DFT results

Task: estimate the HSE06@PBE result for a freestanding sheet of Ag1 Bi1 P2 Se6 (-3% in-plane biaxial strain) (remark: doubtful).
Answer: CBM depth below vacuum 3.8 eV

Task: estimate the GGA-PBE result for ScInN2 in P3m1.
Answer: isotropic shear modulus μ (Hill approximation) 47.91 GPa, Hill-averaged Young's modulus 128.0 GPa, c<sub>11</sub> 211.4 GPa, c<sub>12</sub> 109.9 GPa and c<sub>13</sub> 93.93 GPa

Task: estimate the GGA-PBE result for a freestanding sheet of Mo4 S1 Se7 (+1% in-plane biaxial strain) (remark: doubtful).
Answer: VBM depth below vacuum 5.3 eV

Task: estimate the HSEsol result for a freestanding sheet of Hf1 Mo1 Se2 Te2 (remark: doubtful: this k-mesh is coarse for a metal).
Answer: work function 5.2 eV

Task: estimate the GGA-PBEsol result for trigonal Cl6 Cu1 Rb2 Zn1 in No. 164.
Answer: net magnetization 0.1 Bohr magnetons per atom

Q: What does GGA-PBE give for rock-salt CrN in No. 225 (remark: not the ground state)?
A: The mean atomic volume is 9 A^3/atom.
Experiment gives it a volume of 8.92 Å³/atom (diffraction).

Q: What does HSE06@PBE give for trigonal Hg1 S2 Zn1 in No. 156 (using the CdHgS<sub>2</sub> cell parameters)?
A: The calculated bandgap energy is 1.0 eV.

Q: What does HSE06@PBE give for alpha-Si<sub>3</sub>N<sub>4</sub> (ε_[11-20] = -1.6%, uniaxial)?
A: The calculated bandgap energy is 6.2 eV.
In experiments on unstrained Si3N4 (P31c), the optical gap is 5.6 eV (powder, diffuse reflectance edge).

Task: estimate the r²SCAN result for tetragonal Al1 B1 N2 in No. 115 (biaxially strained by -1.2% in the (001) plane).
Answer: calculated bandgap energy 3.7 eV

Task: estimate the DFT-LDA result for orthorhombic Ge2 Hf1 Ti1 in No. 38.
Answer: mean atomic volume 16 A^3/atom

Task: estimate the GGA-PBE result for Al2PAs in R3m (+1.5% biaxial strain in the (0001) plane).
Answer: calculated bandgap energy 1.5 eV

Task: estimate the MACE-MPA-0 (machine-learned potential) result for orthorhombic Cd1 In2 O4 in No. 74.
Answer: mean atomic volume 14 A^3/atom
When Cd1 In2 O4 (Fd-3m) is measured, the volume is 13.75 Å³/atom (diffraction).

Q: What does GGA-PBE give for zinc-blende NbN in No. 216 (remark: doubtful: it includes the strain energy of another functional's geometry)?
A: The heat of formation is -0.7 eV atom⁻¹.
As measured, NbN (phase not stated) has a formation enthalpy of -59 kcal/mol, or -1.28 eV/atom (298 K).

Task: estimate the GGA-PBE result for rhombohedral C5 Hf2 Nb1 Ta2 in No. 166 (biaxially strained by -2% in the (0001) plane).
Answer: mean atomic volume 11 A^3/atom

Q: What does GGA-PBEsol give for trigonal N6 Nb1 Ti2 W3 in No. 156 (P = 7.5 GPa)?
A: The calculated bandgap energy is 0.0 eV.

Task: estimate the WC result for rhombohedral Mg1 O2 Zn1 in No. 166 (biaxially strained by -2% in the (0001) plane).
Answer: calculated smallest direct gap 2.792 eV
As measured, Mg1 O2 Zn1 (alloy, P63mc) has a band gap of 4.5 eV (film).

Q: What does GGA-PBEsol give for Ge3Sb2Se3Te3 in C2/m (+2.4% biaxial strain in the (001) plane)?
A: The mean atomic volume is 27 A^3/atom.

Q: What does GGA-PBEsol give for SrAl2SnO6 in R32 (remark: doubtful)?
A: The reciprocal of the direction-averaged inverse hole effective mass is 2.255 mₑ.

Task: estimate the DFT-LDA result for tetragonal B1 In1 Sb2 in No. 115.
Answer: bulk modulus B<sub>0</sub> 66 GPa

Task: estimate the GW (G₀W₀@PBE) result for CdHgZnS3 in P3m1.
Answer: calculated bandgap energy 1.0 eV

Q: What does GGA-PBE give for orthorhombic Ge3 Si3 Ta10 in No. 42 (ε_[100] = +2%, uniaxial)?
A: The mean atomic volume is 17 A^3/atom.

Task: estimate the GGA-PBEsol result for tetragonal Lu<sub>2</sub>CH<sub>2</sub> in No. 119.
Answer: mean atomic volume 19 A^3/atom

Q: What does r²SCAN give for In2GaAlP4 in Cm (on the lattice of In2GaAlAs4)?
A: The average nearest-neighbor distance is 2.497 Å and the average distance from the P site to its 4 nearest neighbors is 2.551 Å.

Q: What does GGA-PBE give for orthorhombic Hf1 O8 Sn3 in No. 71?
A: The mean atomic volume is 13 A^3/atom.